When Fe2CoNi [P4/mmm] (+0.5% uniaxial strain along [001]) is calculated with DFT-PBEsol, the average volume per atom is 11.0 Å³/atom.
When FePt$_3$Ni$_2$ [P2/m, no. 10] is calculated with DFT-PBEsol, the average volume per atom is 13.0 Å³/atom.
We ran MACE-MPA-0+D3(BJ) (machine-learned potential) on Ga$_6$PAs$_5$ [P3m1, no. 156] and found that its average volume per atom is 22.5 Å³/atom.
When ZrSiO$_4$ [P$\bar{4}$2$_1$m, no. 113] is calculated with DFT-PBE, the average volume per atom is 10.4 Å³/atom. In the lab, ZrSiO4 (I41/amd) shows a volume of 10.95 Å³/atom (diffraction).
We ran DFT-PBEsol on wurtzite LiCl and found that its average volume per atom is 20.1 Å³/atom. Measurements on LiCl (Fm-3m) find a volume of 17.00 Å³/atom (diffraction).
We ran Stillinger-Weber (force field) on Zn3S2Se [P3m1] and found that its average volume per atom is 20.9 Å³/atom.
We ran DFT (LDA) on Sc$_2$GaN$_3$ [Immm, no. 71] and found that its average volume per atom is 10.4 Å³/atom.
We ran MACE-MPA-0+D3(BJ) (machine-learned potential) on CdMgTe$_2$ [P3m1, no. 156] and found that its average volume per atom is 34.2 Å³/atom.
When BaPbTi$_2$O$_6$ [Imm2, no. 44] (biaxial ε$_∥$ = -1%, (001) plane) is calculated with PET-MAD-S 1.6 (machine-learned potential), the average volume per atom is 12.6 Å³/atom.
When HfPtSe$_4$ [P2/m, no. 10] (biaxial ε$_∥$ = -1.5%, (100) plane) is calculated with PBE+D3(BJ), the average volume per atom is 22.0 Å³/atom.
We ran PET-MAD-S 1.6 (machine-learned potential) on Sc$_2$TaBiO$_8$ [I$\bar{4}$, no. 82] and found that its average volume per atom is 11.4 Å³/atom.
We ran PET-MAD-S 1.6 (machine-learned potential) on In$_4$SeS$_3$ [Pm, no. 6] (remark: doubtful: it relaxed to a cell whose proportions differ from the given one's by over 8%) and found that its average volume per atom is 25.4 Å³/atom.
We ran PET-OMat-S (machine-learned potential) on Ga$_2$AlP$_2$Sb [P3m1, no. 156] and found that its average volume per atom is 23.6 Å³/atom.
When Hg$_2$SeTe [R3m, no. 160] is calculated with MACE-MPA-0+D3(BJ) (machine-learned potential), the average volume per atom is 32.6 Å³/atom.
When CaAgZn [C2/m, no. 12] (biaxial ε$_∥$ = +1.5%, (001) plane) is calculated with WC, the average volume per atom is 21.5 Å³/atom.
When NiSnN$_2$ [P3m1, no. 156] is calculated with DFT-r2SCAN, the average volume per atom is 12.8 Å³/atom.